DFT results

According to vdW-DF-cx, triclinic BiSbP₂S₂ (P1, triclinic) (remark: doubtful: it includes the strain energy of another functional's geometry) has an enthalpy of mixing ΔH_mix from the P1 end members SbPS and BiPS of 10.26 meV per atom.
According to HSE06 hybrid DFT, the (311) surface plane of cubic Au₃Cu (Pm3̄m, cubic) (film 6.0 angstroms in thickness) has a theoretical band gap of 0.0 eV. Measurements on bulk Au3Cu (ordered L1_2, Pm-3m) find a band gap of 0 eV (metallic, no gap).
According to HSE06 hybrid DFT, a Ge dopant on a Ga site (site 1 of 2) in tetragonal BaSrGa₂Al₂ (P4mm, tetragonal) (1 out of 8) has a density of states N(E) averaged over approximately EF ± 0.4 eV of 0.266 states/eV per atom.
At the GGA-PBEsol level, RhPt2Ni2Al5 (P4/mmm) shows a density of states N(E) averaged over approximately EF ± 0.2 eV of 0.372 states/eV per atom.
According to r2SCAN+rVV10, chalcopyrite-type silver iron sulfide has a highest spin magnetic moment among all atomic sites of 3.450 Bohr magnetons.
According to MACE-MPA-0 (machine-learned potential), a Mn dopant on a Ti site in rhombohedral Ti₂CAs (R3̄m, rhombohedral) (1 out of 14) has a substitution energy of 1.7 eV.
According to AM05, neutral H at an interstitial site in trigonal RbAgSiF₆ (P312, trigonal) (27-atom simulation cell) has a net spin magnetic moment per cell of 1 Bohr magnetons and a highest spin magnetic moment among all atomic sites of 0.315 Bohr magnetons.
According to mBEEF, the (100) surface plane of tetragonal Al₅P₂Sb₃ (I4̄m2, tetragonal) (film 8.3 angstroms in thickness) has an electron affinity χ of 4.2 eV.
At the vdW-DF2 level, the (110) surface plane of orthorhombic Fe₂CoNi (Pmmm, orthorhombic) (film 6.1 angstroms in thickness) shows a magnetic moment per atom of 1.9 Bohr magnetons per atom.
At the r2SCAN meta-GGA level, the (100) surface plane of tetragonal ErSF (P4/nmm, tetragonal) (film 3.7 angstroms in thickness) (remark: not the ground state) shows a magnetic moment per atom of 1.0 Bohr magnetons per atom.
According to GGA-PBEsol, the (010) surface plane of monoclinic strontium carbonate (P2₁/m, monoclinic) (film 7.6 angstroms in thickness) has an electron affinity χ of 1.9 eV.
According to mBJ, Al2SiO5 (Cmcm) has a theoretical band gap of 7.8 eV. Measurements on Al2SiO5 (Pnma) find a band gap of 9.1 eV (single crystal, XPS valence edge plus core-level electron energy loss onset).
According to r2SCAN meta-GGA, the (010) surface plane of orthorhombic MgSc₃In (Cmcm, orthorhombic) (film 10.3 angstroms in thickness) has a mean nearest-neighbour (NN) spacing of 3.042 angstrom, a film thickness measured between the outermost atomic centers of 7.772 angstrom and a minimum distance between any two atoms of 3.029 angstrom.
According to optB88-vdW, an In dopant on an Y site (site 1 of 2) in cubic yttria (1 out of 16) (remark: doubtful: it includes the strain energy of another functional's geometry) has a substitution energy of 5.8 eV.
According to GGA-PBEsol, a neutral vacancy on the N sublattice (site 3 of 4) in monoclinic AlB₆N₇ (C2, monoclinic) (vs. pure elements, 56 atoms/cell) has a formation enthalpy of 7.4 eV.
At the HSE06 hybrid DFT level, a Zr dopant on a Ca site in cubic CaYAuSn (F4̄3m, cubic) (Zr doping level: 12.5%) shows a density of states N(E) averaged over approximately EF ± 0.4 eV of 0.363 states/eV per atom.
According to HSE06 hybrid DFT, rhombohedral RbScTe₂ (R3̄m, rhombohedral) has a theoretical min. direct gap of 2.281 eV.
According to GGA-PBEsol, trigonal TaAlN₂ (P3m1, trigonal) has a cell parameter a of 3.115 angstrom, a c of 5.605 angstrom, a ρ of 8.317 g/cm^3, a mean nearest-neighbour (NN) spacing of 1.940 angstrom and a minimum distance between any two atoms of 1.888 angstrom.
At the HSE06 hybrid DFT level, the (010) surface plane of monoclinic CuBSSe (Cc, monoclinic) (film 14.4 angstroms in thickness) shows a surface energy per unit area of 0.3 J/m2.
According to mBEEF, monoclinic Hf₄ZrS₅Se₅ (Cm, monoclinic) (remark: doubtful) has a CBM effective mass of 0.61 m_e.
At the r2SCAN meta-GGA level, the (100) surface of Pt2CuAl (I4/mmm) (9.9 Å film) shows a density of states N(E) averaged over approximately EF ± 0.2 eV of 0.334 states/eV per atom.
At the HISS level, a F dopant on an O site in trigonal FrAsTeO₆ (P312, trigonal) (1 out of 18) (remark: doubtful: the cell isn't fully relaxed) shows a theoretical widest gap in the density of states around EF of 2.218 eV, a theoretical HOMO-LUMO energy gap ΔEHL of 2.156 eV, a net spin magnetic moment per cell of 1 Bohr magnetons and a highest spin magnetic moment among all atomic sites of 0.182 Bohr magnetons.
According to HISS, orthorhombic Zr₅FePt₂ (Pbam, orthorhombic) has a theoretical band gap of 0.0 eV.
At the HISS level, the (010) surface of AgSn2As3 (Cc) (19.2 Å film) shows an electron affinity χ of 4.6 eV.